{"compound": "gallium(III) phosphide", "method": "perturbation theory for the dielectric response (r2SCAN)", "high-frequency dielectric constant ε_∞ used in the polaron model": 9.32}
{"compound": "LiCr2B6", "space_group": "P6/mmm", "method": "DFT (r2SCAN)", "incompressibility [GPa]": 187}
{"compound": "Mo4TbNa5O16", "space_group": "I41/a", "method": "DFT (r2SCAN)", "incompressibility [GPa]": 56}
{"compound": "TiNi2Si", "space_group": "Fm-3m", "system": "(1 1 0) face", "method": "DFT (r2SCAN)", "ΔE_ads of undissociated H2O at the r²SCAN level [eV]": -1.06}
{"compound": "VNa2O3", "space_group": "Pnma", "method": "DFT (r2SCAN)", "surface V_O formation energy [eV]": 5.27}
{"compound": "CdBeSi2As4", "space_group": "I-4", "method": "NEVPT2", "E(⁴T_1(F)) of Co²⁺ [eV]": 1.027, "⁴T1(P) crystal-field transition energy of divalent cobalt [eV]": 2.44}
{"compound": "Cu2SiSe2S", "space_group": "Cmc21", "method": "DFT (r2SCAN)", "magnetic moment [μ_B/atom]": 0.0}
{"compound": "MgBa2N2", "space_group": "I4/mmm", "method": "DFT (r2SCAN)", "density [g/cm3]": 4.57, "energy above the lowest-energy combination of other phases [meV per atom]": 216, "cohesive energy [eV/atom]": 3.58}
{"compound": "LuAP perovskite", "method": "hybrid DFT (HSE06)", "calculated band gap [eV]": 7.8}
{"compound": "TbLiRb2Cl6", "space_group": "Fm-3m", "method": "a search for hops corrected in HSE06 (with a learned potential, which alone relaxed some or all structures)", "remark": "here with no correction for the supercell's size", "Cl vacancy migration barrier along the lowest-energy path (HSE06) [eV]": 0.559}
{"compound": "Sr8Ca15YSb16", "space_group": "Cm", "method": "HSEsol", "heat of formation [eV/atom]": -1.2}
{"compound": "Ir2W", "space_group": "Cmcm", "system": "(0 0 1) face, slab: large", "method": "DFT (r2SCAN)", "r2SCAN-calculated hydrogen adsorption energy ΔE_H [eV]": -0.72, "energy of adsorption of OH (r²SCAN meta-GGA) [eV]": -0.893, "atomic hydrogen adsorption energy minus OH adsorption energy from the r²SCAN meta-GGA [eV]": 0.18}
{"compound": "A15 SnTa3", "system": "(1 1 1) face", "method": "r2SCAN+rVV10", "specific surface energy [J/m²]": 2.4}
{"compound": "Hf2AgN", "space_group": "Cmcm", "method": "DFT (r2SCAN)", "heat of formation [eV/atom]": -1.0}
{"compound": "BiPd2Th2", "space_group": "P4/mbm", "method": "DFT (r2SCAN)", "density [g/cm3]": 11.93, "energy above the lowest-energy combination of other phases [meV per atom]": -3, "cohesive energy [eV/atom]": 5.33, "total density of states (TDOS) at E_F [per eV per atom]": 0.58}
{"compound": "HoPr3O6", "space_group": "Ia-3", "method": "hybrid DFT (HSE06)", "remark": "4f levels left out", "calculated smallest direct gap [eV]": 4.77, "calculated fundamental gap including spin–orbit effects [eV]": 4.72}
{"compound": "MoSn8Pb27Te36", "space_group": "Pmm2", "method": "r2SCAN+rVV10", "incompressibility [GPa]": 41}
{"compound": "tetragonal copper nitroprusside (CuFeN6OC5)", "method": "r2SCAN+rVV10", "cell volume per atom [Å³/atom]": 19}
{"compound": "hexagonal chromium disilicide", "method": "DFT (r2SCAN)", "incompressibility [GPa]": 216, "experimental value": "bulk modulus = 172 GPa (single crystal)"}
{"compound": "laitakarite (Bi4Se3)", "method": "r2SCAN+rVV10", "magnetic moment [μ_B/atom]": 0.0}
{"compound": "PdMgTe", "space_group": "F-43m", "method": "DFT (r2SCAN)", "modulus of rigidity (G) [GPa]": 24, "Young's modulus of elasticity [GPa]": 66}
{"compound": "ScBi3O6", "space_group": "Ia-3", "method": "DFT (r2SCAN)", "density [g/cm3]": 8.09, "energy above the lowest-energy combination of other phases [meV per atom]": 123, "cohesive energy [eV/atom]": 4.60}
{"compound": "CuTi2Si4", "space_group": "Cmcm", "method": "DFT (r2SCAN)", "density [g/cm3]": 4.65, "energy above the lowest-energy combination of other phases [meV per atom]": -6, "cohesive energy [eV/atom]": 5.05, "total density of states (TDOS) at E_F [per eV per atom]": 0.31}
{"compound": "PdSbTe", "space_group": "P213", "method": "DFT (r2SCAN)", "heat of formation [eV/atom]": -0.4}
{"compound": "GaOF", "space_group": "P41212", "method": "G₀W₀@r2SCAN, before the exciton", "calculated E_g (G0W0, no excitonic correction) [eV]": 6.38}
{"compound": "MgTbSb", "space_group": "P4/nmm", "method": "r2SCAN+rVV10", "cell volume per atom [Å³/atom]": 26}
{"compound": "CrCd8Hg3Te12", "space_group": "P1", "system": "(1 1 1) face", "method": "r2SCAN+rVV10", "specific surface energy [J/m²]": 0.4}
{"compound": "Zn2CdMg2Te5", "space_group": "I-4m2", "system": "Cu_Mg defect", "method": "the study of a defect (r2SCAN+rVV10, against HSE06's band edges, with one trapped carrier's self-interaction removed)", "energy of formation of the defect with the Fermi energy at the gap centre, in the growth limit that favours it [eV]": 0.17, "defect formation energy at mid-gap on the lowest-energy site under the most favorable growth conditions [eV]": 0.17}
{"compound": "rubidium carbodiimide", "space_group": "C2/m", "system": "start: r²SCAN", "method": "GW (G₀W₀@r2SCAN)", "calculated band gap [eV]": 5.6}
{"compound": "Nb5Cr3Se20", "space_group": "Pm", "method": "r2SCAN+rVV10", "calculated band gap [eV]": 0.0}
{"compound": "rhombohedral Sn2K2O3", "space_group": "R-3m", "method": "hybrid DFT (HSE06)", "calculated smallest direct gap [eV]": 1.64, "calculated fundamental gap including spin–orbit effects [eV]": 1.54}
{"compound": "Ir5Ru", "space_group": "Cmmm", "system": "(0 1 0) face", "method": "DFT (r2SCAN)", "specific surface energy [J/m²]": 3.1}